Computed values

With r²SCAN, we obtain for monoclinic niobium(V) fluoride (NbF₅) [C2/m] a heat of formation of -3.33 eV per atom. In the lab, it shows a formation enthalpy of -1814 kJ/mol (at 298 K, by fluorine combustion calorimetry). Calculations on Cu2Sb [P4/nmm] with AM05 yield a volume of 15.8 Å^3/atom. Experiment gives it a volume of 16.28 Å³/atom (diffraction). With AM05, we obtain for karrooite (magnesium dititanate) [Cmcm] a volume of 11.3 Å^3/atom. In the lab, it shows a volume of 11.37 Å³/atom (diffraction). With r²SCAN, we obtain for cubic uranium trisilicide (USi₃) [Pm3̄m] a spin moment per U atom of 0.00 Bohr magnetons. Calculations on calcium metagermanate perovskite [Pnma] with HSE06+D3 yield an elastic tensor component C33 of 368 GPa, an elastic tensor component C44 of 141 GPa and an elastic tensor component C66 of 157 GPa. Calculations on smithsonite (ZnCO3) [R-3c] with PBE, Reuss's bound, as under hydrostatic pressure yield a bulk modulus B0 of 109 GPa. As measured, ZnCO3 (R-3c) has a bulk modulus of 124 GPa. Calculations on orthorhombic K1 O10 V4 [Cmcm] with r²SCAN yield a cohesive energy E_coh of 5.75 eV per atom. With vdW-DF3-opt2, we obtain for orthorhombic Cd1 Cs1 Gd1 Se3 [Cmcm] a heat of formation of -1.40 eV per atom. Calculations on spinel cadmium iron oxide with GGA-PBE yield a heat of formation of -1.14 eV per atom. As measured, it has a formation enthalpy of -1065 kJ/mol, or -1.5769 eV/atom (298 K). Calculations on cerussite (lead(II) carbonate) with HSE yield a calculated minimum direct band gap of 4.90 eV. Experimentally, it has a band gap of 4.4 eV. Calculations on Cu3SbSe4 [I-42m] with r²SCAN yield an a-axis length of 5.664 angstrom and a unit cell dimension c of 11.286 angstrom. Experimentally, it has a = 5.654, c = 11.256 Å (298 K). Calculations on tetragonal Cl3 Cs1 In1 [I4/m] with BLYP yield a volume of 37.2 Å^3/atom.